Q: What does HSE06 give for In₂CdCu₂Se₅ [No. 8]?
A: The calculated least direct gap is 0.61 eV, the density is 5.59 g/cm³ and the energy above competing phases is 12 meV/atom.

Q: What does strained cells' levels (r2SCAN, without spin-orbit coupling) give for antifluorite Mg2Ge [Fm-3m]?
A: The holes' deformation potential is 2.5 eV.

Q: What does r²SCAN give for FeSc₂Si₂ [No. 12]?
A: The volume is 16.5 Å³ per atom.

Task: estimate the r2SCAN+U result for V₄BaO₉ [No. 13].
Answer: volume 12.0 Å³ per atom
Measurements on it find a volume of 11.75 Å³/atom (293 K, diffraction).

Q: What does r²SCAN give for ZnCaTeS [No. 156]?
A: The bulk modulus is 38 GPa.

Q: What does r²SCAN give for Cu₅Pd₇La [No. 44]?
A: The formation energy is -0.34 eV per atom.

Task: estimate the a model fitted to full electron-phonon transport (PBEsol, on bands fitted to HSE06's) result for CdMgSe₂ [No. 115].
Answer: best power factor with electrons, as a mean over directions, by a model fitted to full matrix elements 3.9 μW/(cm K²)

Task: estimate the AMSET without the carriers' screening of phonons (r2SCAN's bands fitted to HSE06's, with spin-orbit coupling) result for Ag₂GeO₃ [No. 19].
Answer: mobility of electrons at 600 K by AMSET 22 cm²/(V s), peak power factor with electrons at 600 K by AMSET 3.3 μW/(cm K²), Seebeck coefficient with 10¹⁹ electrons per cm³ at 600 K by AMSET -266 μV/K, peak figure of merit with electrons at 600 K for an assumed lattice 0.17, mobility of electrons at 600 K by AMSET along the second-best axis 22 cm²/(V s) and rate at which polar phonons scatter electrons in the pure crystal at 600 K 192.4 per ps

Q: What does r2SCAN+rVV10 give for In₄S₃ [No. 58]?
A: The volume is 25.3 Å³ per atom.

Task: estimate the r2SCAN+rVV10 result for a (001)-oriented surface of CuSc₃Si₂ [No. 62].
Answer: surface energy 1.67 J/m²

Task: estimate the r²SCAN result for Al₃RhCa₂ [No. 194].
Answer: shear modulus 52 GPa and Young's modulus 127 GPa

Task: estimate the r²SCAN result for NiSeO₄ [No. 63].
Answer: volume 11.6 Å³ per atom
Experimentally, it has a volume of 11.58 Å³/atom (diffraction).

Q: What does HSE06 give for ZnCu₂SiSe₄ [No. 31]?
A: The calculated band gap is 1.68 eV.
As measured, it has a band gap of 2.15 eV (wurtz-stannite, indirect, E perpendicular to c, extrapolated to 0 K).

Q: What does Boltzmann equation in the hybrid HSE06 give for stannite SnCdCu₂S₄?
A: The share of the lattice thermal conductivity that is tunnelling between modes at 300 K by the Boltzmann equation in HSE06 is 2.00 %, the ratio of the best direction's lattice thermal conductivity to the worst's at 300 K by the Boltzmann equation in HSE06 is 1.16, the lattice thermal conductivity in its worst direction at 300 K by the Boltzmann equation in HSE06 is 5.76 W/(m K), the mean width of the phonons, as a share of their frequency, at 300 K by the Boltzmann equation in HSE06 is 2.40 % and the mean lattice thermal conductivity in HSE06 at 300 K is 6.36 W/(m K).

Task: estimate the phonons at Γ and the response to a field (r2SCAN) result for chalcopyrite SnBeP₂.
Answer: static permittivity, as AMSET was given it 11.7 and polar phonon's effective energy 40 meV

Q: What does Meep, on r2SCAN give for LaAuCd [P-62m]?
A: The wire-grid extinction ratio at 193 nm is 13.8 dB and the wire-grid transmittance at 193 nm is 25 %.

Q: What does r²SCAN give for a (100)-oriented surface of ScDyS₃ [No. 62]?
A: The surface energy is 0.86 J/m².

Task: estimate the HSE06 result for V₄Ni₂O₉ [No. 9].
Answer: free path beyond which half of the heat is carried at 300 K by the Boltzmann equation in HSE06 47.4 nm, share of the heat-carrying phonons' scattering that is by four-phonon collisions at 300 K by the Boltzmann equation in HSE06 2.9 % and rise in the lattice thermal conductivity in HSE06 at 300 K with one isotope of each element 0.42 %

Q: What does r²SCAN give for wurtzite LiCl?
A: The formation energy is -2.07 eV per atom.
Experiment gives LiCl (cubic, Fm-3m) a formation enthalpy of -408.4 kJ/mol (298 K).

Q: What does r2SCAN+U give for LaCr₃B₄O₁₂ [No. 155] (remark: the magnetic order is undecided)?
A: The largest atomic moment is 2.43 μB, the magnetisation is 0.52 T and the lead of parallel spins over the best other order is 0.0 meV per magnetic atom.

Task: estimate the r²SCAN result for BiGaMg₁₄ [No. 187].
Answer: formation energy -0.03 eV per atom

Q: What does r²SCAN give for Mg₂K₂Si₂O₇ [No. 162]?
A: The net magnetic moment is 0.00 μB per atom.

Task: estimate the r²SCAN result for SnLa₄Te₃ [No. 65].
Answer: mean ε2 of the transitions between bands from 800 to 2500 nm 4.0, mean absorption of a small sphere in water from 700 to 1350 nm 12.0 μm² per μm³ and mean absorption of a small sphere in water from 400 to 700 nm 17.4 μm² per μm³

Task: estimate the r²SCAN result for AlCdSbS [No. 31].
Answer: volume 27.2 Å³ per atom

Q: What does r²SCAN give for C15 Rh₂Sr?
A: The net magnetic moment is 0.18 μB per atom.

Q: What does PBEsol give for InLa₂N [No. 63]?
A: The density is 7.20 g/cm³, the energy above competing phases is 5 meV/atom and the states at Fermi level is 0.59 per eV per atom.

Q: What does HSE06 give for PON [No. 24]?
A: The calculated band gap is 6.68 eV.

Q: What does HSE06, on the structure from r2SCAN, of the electrons alone, at long wavelengths give for AuBaO₂ [No. 12]?
A: The birefringence in HSE06 is 0.402 and the refractive index in HSE06 is 2.214.

Task: estimate the HSE06 result for alpha-TeO₂ [No. 92].
Answer: electronic permittivity 4.54, lowest optical vibration at Γ 56 cm⁻¹ and highest vibration at Γ, with the longitudinal shift 833 cm⁻¹
Experiment gives it an electronic permittivity of 5.38 (alpha, tetragonal paratellurite, single crystal, along c, 300 K, FT-IR reflectance).

Task: estimate the DD-RSH-CAM result for wurtzite AlN [No. 186].
Answer: calculated excess of the least direct gap over the band gap by DD-RSH-CAM 0.00 eV

Q: What does r2SCAN+U give for Cr₄Mn₅O₁₂ [No. 2] (remark: the magnetic order is undecided)?
A: The net magnetic moment is 0.19 μB per atom.

Task: estimate the r²SCAN result for a (100)-oriented surface of CrNb₄Si₃ [No. 140].
Answer: surface energy 2.61 J/m²